{"compound": "rhombohedral LiBiTi2O6", "space_group": "R3, #146", "system": "-2% biaxial strain in the (0001) plane", "method": "GGA-PBEsol", "average volume per atom [Å³ per atom]": 11.0}
{"compound": "cubic SiGe", "space_group": "Fm-3m, #225", "method": "GGA-PBEsol", "average volume per atom [Å³ per atom]": 17.5}
{"compound": "tetragonal K2HgTiTe4", "space_group": "I-42m, #121", "system": "-4.5% biaxial strain in the (001) plane, other dimensions held", "method": "MACE-MPA-0+D3(BJ) (machine-learned potential)", "lowest optical-branch frequency at the BZ center (negative for an imaginary mode) [cm-1]": 19.51}
{"compound": "orthorhombic NiAuSn8", "space_group": "C222, #21", "method": "GGA-PBEsol", "remark": "doubtful: it includes the strain energy of another functional's geometry", "ΔHf [eV per atom]": -0.15}
{"compound": "rhombohedral CaPtF6", "space_group": "R-3, #148", "method": "GGA-PBE", "density [g/cm^3]": 4.442, "mean nearest-neighbor separation [Å]": 2.001, "c-axis lattice parameter [Å]": 14.72, "avg. NN distance at the Ca site (6 neighbors) [Å]": 2.281, "expt.": "density = 4.86 g/cm³ (LiSbF6 type, powder), a = 5.25, c = 14.78 Å (LiSbF6 type, powder)"}
{"compound": "Fe6CdSb4", "space_group": "P-6m2", "method": "GGA-PBE", "cell parameter a [Å]": 7.321, "c-axis lattice parameter [Å]": 4.236}
{"compound": "L12 Ag3In", "system": "+0.5% biaxial strain in the (110) plane", "method": "SevenNet-l3i5 (machine-learned potential)", "average volume per atom [Å³ per atom]": 19.1, "expt.": "unstrained Ag3In (Pm-3m): volume = 17.79 Å³/atom (diffraction)"}
{"compound": "orthorhombic Be2ZnF6", "space_group": "C222, #21", "method": "SevenNet-l3i5 (machine-learned potential)", "ΔHf [eV per atom]": -2.96}